DFT results

hexagonal intermetallic ScOs₂ (P6₃/mmc), Hf on the Sc site (Hf_Sc), 1 in every 12 substituted by DFT (r2SCAN) -> density of states N(E) averaged over approximately E_F ± 0.4 eV 0.847 states/eV per atom
trigonal Ga₁₂Te₉SeS₂ (P31m) by PET-MAD-S 1.6+D3(BJ) (machine-learned potential) -> V/N 28 Å³ per atom
cubic diamond (C), (111)-oriented surface, slab thickness 6.2 Å, H-passivated by PET-OMAD-S (machine-learned potential) -> surface formation energy with respect to the bulk and H₂ molecules -0.901 J m-2
rutile MoO₂(001) surface (P4₂/mnm), 5.4 Å thick by DFT (LDA) -> slab thickness between the outermost nuclei 3.931 Å
tetragonal CoSi₂ (cobalt silicide) (P4/mmm), (110)-oriented surface, 5.7 Å thick by DFT (PBEsol) -> density of states N(E) averaged over approximately E_F ± 0.2 eV 0.358 states/eV per atom, largest atomic spin magnetic moment 0.000 μB
hexagonal TaB₂, neutral N interstitial defect (Nᵢ), +0.75% biaxial (0001) strain, 24-atom supercell, B-rich conditions by DFT (r2SCAN) (remark: doubtful: it includes the strain energy of another functional's geometry) -> formation enthalpy 4.0 eV
trigonal MoSTe (P3̄m1), I on the Te site (I_Te), ε_biaxial = -0.8%, strain plane (0001) in the ordered-cell basis, I doping level 12.5% by PBE+D3(BJ) -> lattice parameter a 3.292 Å, unit-cell parameter c 12.97 Å, volume change per atom 0.224 %
monoclinic GaAlInSc₂N₅ (Cm) by r2SCAN+D3(BJ) (remark: doubtful: it includes the strain energy of another functional's geometry) -> ΔH_mix relative to Sc₂InAl₂N₅ (Cm) and Sc₂InGa₂N₅ (Cm) -1.671 meV per atom
orthorhombic intermetallic Fe₃CoPdNi (Amm2) by EAM (force field) (remark: without LO-TO splitting) -> ω_max(Γ) 269 cm⁻¹
monoclinic intermetallic AgIn(100) surface (C2/m), 4.9 Å thick by DFT (PBE) -> specific surface energy 0.5 J m-2
orthorhombic ordered Hf₀.₅Ti₀.₅Ge (Amm2) by DFT (PBEsol) -> ΔE_f -0.5 eV per atom
WSSe (R3m), sheet, 3 layers by hybrid DFT (HSE06) -> calculated band-gap energy 0.8 eV [experimental value: WSSe (R3m): optical gap 1.84 eV (film, 1 layer, photoluminescence band centre)]
trigonal MoNbSSe₃ (P3m1), P on the S site (P_S) (next to 3 Nb), 1 in every 6 substituted by r2SCAN+D3(BJ) -> density of states N(E) averaged over approximately E_F ± 0.4 eV 0.359 states/eV per atom
orthorhombic HfPtSi (hafnium platinum silicide) (Pnma), (110)-oriented surface, 5.0 Å thick by DFT (PBEsol) -> average nearest-neighbor distance ⟨d_NN⟩ 2.485 Å, slab thickness between the outermost nuclei 3.696 Å, shortest interatomic distance d_min 2.382 Å
MnP-type NiSi(001) surface, 8.4 Å thick by DFT (PBE) -> average nearest-neighbor distance ⟨d_NN⟩ 2.283 Å, slab thickness between the outermost nuclei 7.141 Å, shortest interatomic distance d_min 2.259 Å
orthorhombic MgSiN₂(010) surface (Pna2₁), 9.7 Å thick by DFT (r2SCAN) -> E_vac − E_VBM 5.7 eV
orthorhombic Ta₂TiC₃ (tantalum titanium carbide) (Immm), (001)-oriented surface, 18.8 Å thick by DFT (PBEsol) -> WF 4.2 eV
orthorhombic VNbS₄ (vanadium niobium sulfide) (Cmmm), (100)-oriented surface, 12.3 Å thick by DFT (PBE) -> density of states N(E) averaged over approximately E_F ± 0.2 eV 0.690 states/eV per atom
orthorhombic Ga₂AlSb₃ (gallium aluminum antimonide) (Imm2), (100)-oriented surface, 4.4 Å thick by DFT (LDA) -> electron affinity 3.9 eV
hexagonal ordered Ge₁.₅Si₁.₅N₄ (P6̄), Al on the Si site (Al_Si), 1 in every 6 substituted by DFT (r2SCAN) (remark: doubtful: it includes the strain energy of another functional's geometry) -> ΔE_sub 1.3 eV
merenskyite (PdTe₂), (101̄0)-oriented surface, 17.7 Å thick by DFT (PBE) -> density of states N(E) averaged over approximately E_F ± 0.2 eV 0.433 states/eV per atom
SnCuO2 (P4mm), sheet, 1 layer by PBE+D3(BJ) -> WF 5.1 eV
NiCu3 (Pmmm), (110) surface, 4.2 Å film by MEAM (force field) -> specific surface energy 1.2 J m-2
Al2PSb (R3m), (11-20) surface, 10.3 Å film by rSCAN -> electron affinity 4.6 eV